DFT results

1. Sc3Hf2TaCo6 in Cmmm, on the lattice of Sc3Hf2TaIr6: PBEsol+DMFT largest lasting moment of a d shell in the paramagnet 0.452 μB, largest instantaneous moment of a d shell 1.499 μB, mass enhancement of the quasiparticles 1.673
2. In5NSb4 in R3m: PBEsol density of states within about 0.2 eV of the Fermi level 0.183 states/eV per atom
3. K2NaGeOF5 in I4mm, tetragonal: HSE06 mean electron effective mass 0.54 m_e
4. B7N3P3As in Imm2: PET-OMAD-S (machine-learned potential) volume 9.2 Å³/atom
5. InAl2BN4 in P2/m: WC computed band gap 1.13 eV
6. C7H7ClN2S in P-1, triclinic, at p = 2 GPa: rVV10 (remark: doubtful) mean electron effective mass 2.53 m_e
7. In2CN2O2 in P6_3/mmc, hexagonal: HSE06 (remark: doubtful) hole mass (harmonic mean over directions) 1.345 m_e
8. Y3Pd2Cd in P4/mmm, tetragonal: SevenNet-0 (machine-learned potential) elastic constant C44 20.32 GPa, Poisson's ratio (Hill average) 0.390, longitudinal speed of sound in a polycrystal 3.690 km/s, transverse speed of sound in a polycrystal 1.566 km/s, elastic Debye temperature 184.3 K
9. HfPd2Cu in P4/mmm, tetragonal: PET-MAD-S 1.6 (machine-learned potential) volume 15.7 Å³/atom
10. CH3GeNO in Pnma, orthorhombic, at p = 2 GPa: r2SCAN+D3(BJ) mean electron effective mass 0.86 m_e
11. SrPt2PbGe in P4/nmm: HLE17 computed band gap 0.00 eV
12. orthorhombic AgCNS in Pnnm, +2% uniaxial strain along [001]: r²SCAN lattice constant a 6.897 Å, lattice constant b 11.20 Å, lattice constant c 4.189 Å, density 3.407 g/cm³, mean distance to the nearest neighbour 1.543 Å, shortest distance from C to its first shell of neighbours 1.172 Å; vs measured: AgCNS (Pnnm): a = 7.043, b = 11.219, c = 4.083 Å (diffraction, on the paper's own axes); unstrained AgCNS (C2/c): density 3.746 g/cm³
13. InGa3AsSb3 in Amm2: MACE-MPA-0 (machine-learned potential) volume 29.8 Å³/atom
14. W3Mo2Ru3 in Pm: TM density of states within about 0.2 eV of the Fermi level 0.996 states/eV per atom
15. Cs2Sr2PAs in P4mm, tetragonal, (001)-plane biaxial strain: -0.75%: r²SCAN volume 40.0 Å³/atom
16. Mg3Hg5S7Se in P3m1, trigonal: B3LYP computed smallest direct gap 0.902 eV
17. FeRhIr4 in Amm2, orthorhombic: LDA density of states within about 0.2 eV of the Fermi level 1.171 states/eV per atom, spin polarisation near the Fermi level 19.44 %, largest spin moment on one atom 2.255 μB
18. silicon in Pm-3m, cubic: r²SCAN bulk modulus 102 GPa; vs measured: Si (Fd-3m): bulk modulus 97.9 GPa (diamond anvil XRD)
19. FeCo2Ni in I-4m2, tetragonal, (001)-plane biaxial strain: +1.6%: PBEsol lattice constant a 3.548 Å, lattice constant c 6.792 Å, density 9.029 g/cm³, mean distance to the nearest neighbour 2.456 Å, shortest distance from Ni to its first shell of neighbours 2.456 Å, longest distance from Ni to its first shell of neighbours 2.509 Å
20. CaPt6B2 in P6/mmm, hexagonal, at p = 4.5 GPa: HSE06 density of states within about 0.2 eV of the Fermi level 0.239 states/eV per atom
21. Ge3Sn4 in R3c, rhombohedral: PBEsol formation energy 0.13 eV/atom
22. La2Pd in Pnma, orthorhombic: r²SCAN density 7.266 g/cm³, mean distance to the nearest neighbour 2.882 Å, lattice constant a 7.336 Å, lattice constant b 5.241 Å, lattice constant c 9.136 Å, mean distance from the Pd site to its 7 nearest neighbours 3.109 Å
23. CoPt5 in C2/m: PBEsol net magnetic moment 0.59 μB/atom
24. NbS2 in P63/mmc, -3% uniaxial strain along [11-20], other dimensions held: OFR2 computed band gap 0.00 eV; vs measured: unstrained NbS2 (phase not stated): band gap 0 eV (a metal, no gap)